Simulation summary

crystal  space group  theory  shear modulus G [GPa]  tensile modulus [GPa]  experimental value
BaZnO₂  P3₁21  r2SCAN meta-GGA  37  97  -
MnGaF₅  C2/c  r2SCAN+U  36  95  -
LiV₄O₁₀  Pmn2₁  r2SCAN+U  28  72  -
zinc-blende HgSe  -  r2SCAN+rVV10  13  35  shear modulus 14.8 GPa (isotropic average of measured elastic constants)
ThMo₂Si₂C  P4/mmm  r2SCAN meta-GGA  108  274  -
chalcopyrite CuInSe₂  -  r2SCAN+rVV10  23  61  shear modulus 21.81 GPa (polycrystal, 295 K, from pulse-echo speeds of sound), Young's modulus 58.94 GPa (polycrystal, 295 K, from pulse-echo speeds of sound)
TiGe  Pnma  r2SCAN meta-GGA  78  197  -
CaCo₄(TeO₃)₄Br₂  C2/c  r2SCAN+U+rVV10  21  53  -
BeSO4  I-4  r2SCAN meta-GGA  37  83  -
L10 NiPt  -  r2SCAN meta-GGA  100  263  -
GeV₃O₉  P-1  r2SCAN+U  33  76  -
Ta₂ReOs  Fm-3m  r2SCAN meta-GGA  139  362  -
SrAlSiH  P3m1  r2SCAN meta-GGA  44  105  -
K₃SbS₃  P2₁3  r2SCAN+rVV10  11  27  -
perovskite CaFeO₃  Pnma  r2SCAN meta-GGA  90.3  232  -
B1 CaPo  -  r2SCAN meta-GGA  23  57  -